Simulation summary

[r2SCAN] AlGa in C2/m, #12, (001)-plane biaxial strain: +3%: lattice constant a = 9.909 Å, lattice constant b = 3.011 Å, lattice constant c = 4.667 Å, density = 4.703 g/cm³, mean distance to the nearest neighbour = 2.767 Å, shortest distance from Al to its first shell of neighbours = 2.767 Å
[rev-vdW-DF2] ZnSnS2 in P-6m2, #187, at p = 1 GPa: lattice constant a = 3.808 Å, lattice constant c = 16.59 Å, density = 3.955 g/cm³, mean distance to the nearest neighbour = 2.432 Å, shortest distance from S to its first shell of neighbours = 2.234 Å, longest distance from S to its first shell of neighbours = 2.689 Å
[r2SCAN] SnHfTe2Se2 in C2, #5, [100] axis strained uniaxially by -0.75%: lattice constant a = 8.805 Å, lattice constant b = 11.21 Å, lattice constant c = 6.200 Å, density = 5.371 g/cm³, mean distance to the nearest neighbour = 2.599 Å, shortest distance from Hf to its first shell of neighbours = 2.511 Å
[PBE] Co3IrGeSi3 in R3, #146, at p = 2.5 GPa: lattice constant a = 6.419 Å, lattice constant c = 7.971 Å, density = 9.212 g/cm³, mean distance to the nearest neighbour = 2.356 Å, shortest distance from Si to its first shell of neighbours = 2.342 Å, longest distance from Si to its first shell of neighbours = 2.950 Å
[r2SCAN+D3(BJ)] MgSn5O6 in P4mm, #99, (001)-plane biaxial strain: +0.75%: lattice constant a = 3.849 Å, lattice constant c = 14.13 Å, density = 5.663 g/cm³, mean distance to the nearest neighbour = 2.162 Å, shortest distance from Sn to its first shell of neighbours = 2.207 Å, longest distance from Sn to its first shell of neighbours = 2.254 Å
[PBE] AlScO3 perovskite in Pnma, #62, (001)-plane biaxial strain: +2.4%: lattice constant a = 5.390 Å, lattice constant b = 7.474 Å, lattice constant c = 4.896 Å, density = 4.039 g/cm³, mean distance to the nearest neighbour = 1.950 Å, shortest distance from Al to its first shell of neighbours = 1.899 Å; vs observed: AlScO3 (Pnma): a = 5.232, b = 7.205, c = 4.937 Å (283 K, diffraction, on the paper's own axes); unstrained AlScO3 (perovskite, Pnma): density 4.28 g/cm³
[PBE+U] BaCr2Al2O7 in Cmcm: lattice constant a = 14.48 Å, lattice constant b = 8.056 Å, lattice constant c = 5.380 Å
[r2SCAN+D3(BJ)] TiHfS4 in P-3m1, #164, (0001)-plane biaxial strain: -2%: lattice constant a = 3.452 Å, lattice constant c = 11.63 Å, density = 4.906 g/cm³, mean distance to the nearest neighbour = 2.463 Å, shortest distance from Hf to its first shell of neighbours = 2.498 Å, longest distance from Hf to its first shell of neighbours = 2.498 Å
[PBEsol] CdMgSSe in P3m1, #156, [11-20] axis strained uniaxially by +2.4%: lattice constant a = 4.162 Å, lattice constant c = 6.694 Å, density = 4.027 g/cm³, mean distance to the nearest neighbour = 2.498 Å, shortest distance from S to its first shell of neighbours = 2.447 Å, longest distance from S to its first shell of neighbours = 2.552 Å
[PBE] tetragonal Ruddlesden-Popper Hf2Sr3O7 in I4/mmm, #139, [110] axis strained uniaxially by +1.2%: lattice constant a = 4.146 Å, lattice constant c = 20.99 Å, density = 6.738 g/cm³, mean distance to the nearest neighbour = 2.201 Å, shortest distance from Hf to its first shell of neighbours = 2.072 Å, longest distance from Hf to its first shell of neighbours = 2.090 Å
[PBEsol] PtSnTe4 in P2/m, #10, [010] axis strained uniaxially by +1.2%: lattice constant a = 5.364 Å, lattice constant b = 4.180 Å, lattice constant c = 7.236 Å, density = 8.435 g/cm³, mean distance to the nearest neighbour = 2.763 Å, shortest distance from Te to its first shell of neighbours = 2.718 Å
[PBEsol] Cd5ZnP2BiAs in Amm2, #38, (001)-plane biaxial strain: +1.5%: lattice constant a = 6.812 Å, lattice constant b = 8.726 Å, lattice constant c = 8.413 Å, density = 6.464 g/cm³, mean distance to the nearest neighbour = 2.518 Å, shortest distance from Cd to its first shell of neighbours = 2.543 Å
[PBEsol] NiPt3CoFe3 in P2/m, #10: lattice constant a = 4.511 Å, lattice constant b = 2.648 Å, lattice constant c = 8.663 Å, density = 14.21 g/cm³, mean distance to the nearest neighbour = 2.564 Å, β of the conventional cell = 100.7 °
[PBE] Fe2Li4SiGe in P-3m1, #164: lattice constant a = 4.113 Å, lattice constant c = 15.93 Å
[PBE+U] Ta2FeBa3O9 in C2/m, #12: lattice constant a = 10.07 Å, lattice constant b = 5.876 Å, lattice constant c = 7.208 Å, β of the conventional cell = 91.00 °
[PBE] SnC3 in P-4m2, #115: lattice constant a = 2.985 Å, lattice constant c = 4.671 Å, density = 6.173 g/cm³, mean distance to the nearest neighbour = 1.811 Å